Calculated properties

Task: estimate the GGA-PBEsol result for rhodium on the germanium site in L12 Ni$_3$Ge (space group Pm$\bar{3}$m) (1 in 8).
Answer: near-Fermi-level density of states (DOS, window half-width ≈ 0.4 eV) 0.992 states/eV per atom

Task: estimate the r²SCAN result for FeFr$_3$F$_6$ (space group Fm$\bar{3}$m).
Answer: cell length a 9.635 Å

Q: What does WC give for L10 NiFe (space group P4/mmm)?
A: The near-Fermi-level density of states (DOS, window half-width ≈ 0.4 eV) is 0.848 states/eV per atom, the DOS spin polarization near E$_F$ is -16.86 % and the max. atomic spin moment m$_s$ is 2.519 μ_B.
In the lab, NiFe (alloy, Fm-3m) shows an ordered moment of 2.6 μB (for Fe, neutron diffuse scattering).

Q: What does PET-OMat-S (machine-learned potential) give for In$_3$Au$_4$Pd$_2$(001) (space group C2/c) (10.2 Å film)?
A: The γ$_{surf}$ is 0.69 J/m².

Task: estimate the r²SCAN result for S substituting for Te (site 1 of 2) in Pb8Se5Te3 (space group C2/m) (1 in 9).
Answer: substitutional energy -0.21 eV

Task: estimate the GGA-PBEsol result for a neutral carbon interstitial in CrV$_4$Ti (space group C2/m) (24-atom cell, from the pure elements).
Answer: ΔE$_f$ -1.34 eV

Task: estimate the r2SCAN+SOC result for the (0001) surface of Ti3W4 (space group R-3m) (19.0 Å film).
Answer: near-Fermi-level density of states (DOS, window half-width ≈ 0.2 eV) 0.819 states/eV per atom

Task: estimate the r2SCAN+SOC result for Zn$_2$RhIr$_2$Y$_3$Mg(010) (space group Amm2) (18.5 Å film).
Answer: workfunction 2.92 eV

Task: estimate the GGA-PBEsol result for Bi$_2$AcLi$_2$K (space group P$\bar{3}$m1) (remark: without LO-TO splitting).
Answer: highest Γ-point phonon frequency 329 cm-1

Q: What does HSEsol give for AlTaN$_2$ (space group P3m1)?
A: The near-Fermi-level density of states (DOS, window half-width ≈ 0.2 eV) is 0.388 states/eV per atom and the mean Fermi speed is 3.611 10⁵ m/s.

Q: What does r²SCAN give for a neutral nitrogen self-interstitial in MoW$_2$N$_3$ (space group P$\bar{6}$m2) (24-atom cell)?
A: The near-Fermi-level density of states (DOS, window half-width ≈ 0.4 eV) is 0.380 states/eV per atom.

Q: What does HSE give for Si substituting for Pt (4-fold site) in Pd3Pt2NiGe3 (space group Pm) (1 in 8)?
A: The substitutional energy is 2.62 eV.

Q: What does GGA-PBEsol give for Fe5Sb4 (space group I4/m)?
A: The isotropic aggregate V$_S$ is 2.073 km/s and the Debye temperature derived from elastic moduli is 268.7 K.

Task: estimate the PBEsol+DMFT result for L12 Pd$_3$Fe(311) (3.5 Å film).
Answer: calculated electronic band gap 0.00 eV
In experiments on bulk Pd3Fe (Pm-3m), the band gap is 0 eV (a metal, no gap).

Task: estimate the r²SCAN result for a neutral iron-site vacancy (next to 3 Co and 5 Fe) in CoFe$_6$ (space group R$\bar{3}$m) (28-atom cell, Co-rich) (remark: doubtful: it includes the strain energy of another functional's geometry).
Answer: ΔE$_f$ 2.26 eV

Q: What does SevenNet-l3i5 (machine-learned potential) give for Ru$_3$NbTi$_2$ (space group P4/mmm) (remark: without LO-TO splitting)?
A: The highest Γ-point phonon frequency is 265 cm-1.

Task: estimate the r²SCAN result for Mo$_2$VC$_2$(11$\bar{2}$0) (space group R$\bar{3}$m) (10.3 Å film).
Answer: average distance from each atom to its closest neighbor 2.034 Å, distance between the top and bottom atomic planes of the slab 9.105 Å and shortest interatomic distance 1.944 Å

Task: estimate the HSE06+D3(BJ) result for phosphorus on the selenium site (site 5 of 7) in Sn$_2$V$_2$SSe$_7$ (space group Cm) (14.3% P) (remark: doubtful: this method may have relaxed the cell to another structure than the given one).
Answer: near-Fermi-level density of states (DOS, window half-width ≈ 0.4 eV) 0.137 states/eV per atom, DOS spin polarization near E$_F$ 54.30 %, total spin moment per cell 4.819 μ_B and max. atomic spin moment m$_s$ 2.453 μ_B

Q: What does r2SCAN+rVV10 give for Fr2Ni3Te4 (space group Fmmm)?
A: The formation enthalpy is -0.53 eV/atom.

Task: estimate the GGA-PBEsol result for a neutral platinum-site vacancy (next to 8 Pt and 4 Zn) in ZnPt$_6$Sb (space group P4/mmm) (32-atom cell).
Answer: near-Fermi-level density of states (DOS, window half-width ≈ 0.4 eV) 0.511 states/eV per atom

Task: estimate the GGA-PBEsol result for MoTa$_2$O$_6$(001) (space group P4$_2$/mnm) (8.5 Å film).
Answer: calculated electronic band gap 0.00 eV

Q: What does MACE-MPA-0+D3(BJ) (machine-learned potential) give for silicon on the sulfur site (3-fold site) in chalcostibite copper antimony disulphide (space group Pnma) (1 in 16)?
A: The substitutional energy is 1.77 eV.

Q: What does HSE give for PdCoAs$_6$(100) (space group C2/m) (8.4 Å film)?
A: The near-Fermi-level density of states (DOS, window half-width ≈ 0.2 eV) is 0.152 states/eV per atom.

Q: What does B3PW91 give for M-fergusonite lutetium orthoniobate?
A: The calculated largest gap near E$_F$ is 5.536 eV and the calculated energy gap between occupied and unoccupied states is 5.536 eV.